Simulation summary

RPBE predicts that the (112) surface of Nd2Pd5Ge2 (space group P4/mmm) (slab: large) has an adsorption energy of H by RPBE of -0.572 eV.

r²SCAN predicts that LaNi2Ge2 (space group I4/mmm) has a volume of 17.3 Å³/atom.

r²SCAN+rVV10 gives the Co2Ir(021) surface (space group Cmcm) (without spin polarization) a work function of 4.88 eV.

HSE gives alpha-LiGaO2 a theoretical band gap of 5.95 eV. When LiGaO2 (Pna21) is measured, the band gap is 5.2 eV.

HSE predicts that ordered MgTe0.25Se0.75 (space group R3m) has an energy of formation of -1.30 eV/atom.

r²SCAN predicts that Y4AsSe3 (space group I4/mmm) has an elongation of the equilibrium shape of 1, a flatness of the equilibrium shape of 1.04, a mean surface energy of the equilibrium shape of 0.62 J/m², a formation energy of a 5 nm particle of -1.863 eV per atom, a sphericity of the equilibrium shape of 0.81 and a share of the equilibrium shape on {001} of 34.1 %.

HSE gives Cu4TiSe4 (space group I-42m) a theoretical band gap of 2.09 eV. Experiment gives Cu4TiSe4 (cubic, sulvanite-related 2x2x2 superstructure, F-43c) a band gap of 1.15 eV (film, spectroscopic ellipsometry).

r²SCAN+D4 predicts that ordered GaSe0.5S0.5 (space group P-3m1) has a shear modulus of 21 GPa and a Young's modulus of 51 GPa.